First-principles data

TaIrTiAl (No. 216) / OFR2 (remark: not the ground state) / magnetic moment 0.7 μB per atom
MnSiO$_3$ (manganese metasilicate) (No. 148), -0.8% biaxial strain parallel to (0001) / HISS / magnetic moment 0.0 μB per atom
LaCoSb2 (P4/nmm) / r²SCAN / magnetic moment 0.3 μB per atom
MnHfO$_3$ (No. 148), in the MnPtO$_3$ lattice / GGA-PBEsol / magnetic moment 0.0 μB per atom
La$_2$Ru$_3$Fe (No. 166) / r²SCAN / magnetic moment 0.7 μB per atom
TiAl3-type VPt$_3$ / DFT-LDA / magnetic moment 0.1 μB per atom; vs experiment: saturation moment per atom = 0.025 μB (4.2 K, high-field magnetization to 150 kOe)
WFe$_2$Ni (No. 123), P = 2.5 GPa / SOGGA / magnetic moment 0.4 μB per atom
Ca$_2$VO$_3$ (No. 71), +1.6% uniaxial strain parallel to [010] / GGA-PBEsol / magnetic moment 0.0 μB per atom